We ran PET-OMat-S (machine-learned potential) on tetragonal In₂MnPbTe₄ (indium manganese lead telluride) [I-42m, #121] and found that its formation energy from the elements is -0.17 eV per atom. We ran MACE-MPA-0 (machine-learned potential) on monoclinic Hf₄AuCu intermetallic [C2/m, #12] (-2% equibiaxial strain in (001)) and found that its energy relative to the unstrained structure is 11.16 meV/atom and its average of the two in-plane principal stresses (tension taken as positive) is -4.545 GPa. When orthorhombic Pb₂ZrTiO₆ (lead zirconium titanium oxide) [Pmm2, #25] (+0.5% equibiaxial strain in (010)) is calculated with LDA+U, the energy relative to the unstrained structure is 0.523 meV/atom and the average of the two in-plane principal stresses (tension taken as positive) is 1.257 GPa. When trigonal Hg₂STe [P3m1, #156] is calculated with Stillinger-Weber (force field) (remark: without LO-TO splitting), the highest phonon wavenumber at q = 0 (without LO–TO splitting) is 329 cm⁻¹. When orthorhombic LiPdSi₂ (lithium palladium silicide) [Cmcm, #63] is calculated with MACE-MPA-0 (machine-learned potential) (remark: doubtful: it relaxed to a cell whose proportions differ from the given one's by over 8%), the bulk modulus is 78 GPa. We ran DFT (LDA) on tetragonal CuO (copper oxide) [P4₂/mmc, #131] (-2.25% equibiaxial strain in (001)) and found that its V/N is 10.1 Å3/atom. Experimentally, unstrained CuO (C2/c) has a volume of 10.13 Å³/atom (diffraction). We ran DFT-PBEsol on hexagonal BaMnS₃ (barium manganese sulfide) [P6₃/mmc, #194] (alternating spin-up and spin-down (0001) planes) and found that its net magnetization is 0.00 μB/atom. We ran DFT-PBEsol on 4H-SiC [P63mc] (+1.6% uniaxial strain along [1-100]) (remark: without LO-TO splitting) and found that its highest phonon wavenumber at q = 0 (without LO–TO splitting) is 902 cm⁻¹. Measurements on unstrained SiC (3-layer polytype, F-43m) find a highest zone-centre phonon of 795 cm⁻¹ (Raman).